DFT results

KLaTc2O6 (#65) by r²SCAN => V/N 12.4 A^3/atom
K4PtSe5 (Pmma), no spin by r2SCAN+rVV10 => formation energy -0.98 eV atom⁻¹
TiFe (#65) by r²SCAN => magnetization M 0.20 μB/atom
NaHfON (P21/m) by HSE => calculated minimum direct energy gap 4.31 eV
Sr3ZnTa2O9 (P-3m1) by HSE => calculated minimum direct energy gap 5.28 eV
CeFe3Pd12 (R-3m) by r²SCAN => V/N 15.2 A^3/atom
CsPO3 (Pbcm) by r²SCAN => ρ 3.37 g/cm³, energy relative to competing phases 21 meV per atom, energy of cohesion 4.95 eV atom⁻¹
Li7Mg2F11 (#1) by TASK => calculated direct–fundamental bandgap difference (TASK) 0.03 eV
calcium-ferrite-type CaCo2O4 by r2SCAN+U => V/N 9.3 A^3/atom
NaMgF3 (sodium magnesium fluoride) (#161) by r2SCAN+U => V/N 11.4 A^3/atom [expt.: NaMgF3 (Pnma): volume = 11.15 Å³/atom (25 K, diffraction)]
perovskite yttrium scandate by r²SCAN => ρ 4.93 g/cm³, energy relative to competing phases 15 meV per atom, energy of cohesion 7.19 eV atom⁻¹ [expt.: density = 4.931 g/cm³ (perovskite, from unit-cell volume)]
Li2Ca5Ag (#123) by GGA-PBE => ρ 2.07 g/cm³, energy relative to competing phases 30 meV per atom, energy of cohesion 1.99 eV atom⁻¹, total DOS at the Fermi energy 0.96 per eV per atom
LiMo2S4F (#164) by r2SCAN+rVV10 => shear modulus μ 35 GPa, E 87 GPa
DyNi4B4 (#137) by GGA-PBE => bulk modulus 209 GPa
Cs2KSmCl6 (#225) by r2SCAN+rVV10 => ρ 3.17 g/cm³, energy relative to competing phases 23 meV per atom
AgMnF3 (#146) by r²SCAN (remark: the magnetic order is undecided) => magnetization M 0.50 μB/atom
LaRu5As3 (#63) by r²SCAN => ρ 9.38 g/cm³, energy relative to competing phases 164 meV per atom, energy of cohesion 5.29 eV atom⁻¹, total DOS at the Fermi energy 0.70 per eV per atom
LiMn2Rh5Sb2 (#160) by r²SCAN => magnetization M 1.02 μB/atom
BaLa2ZnO5 (I4/mcm) by r²SCAN => ρ 6.74 g/cm³, energy relative to competing phases -18 meV per atom, energy of cohesion 5.91 eV atom⁻¹
Rb2CuGaBr6 (#225) by HSEsol => magnetization M 0.00 μB/atom
Zr2TiNb6Cu (R-3m) by r²SCAN => formation energy 0.08 eV atom⁻¹
LiAlSiO4 (#24) by r²SCAN => ρ 2.95 g/cm³, energy relative to competing phases 66 meV per atom, energy of cohesion 6.00 eV atom⁻¹ [expt.: LiAlSiO4 (low eucryptite, trigonal): density = 2.67 g/cm³ (293 K)]
Gd2Mn2Cl (#166) by GGA-PBE => calculated bandgap 0.00 eV
FeCrO4 (iron(II) chromate) (#109) by PBE+U => V/N 10.0 A^3/atom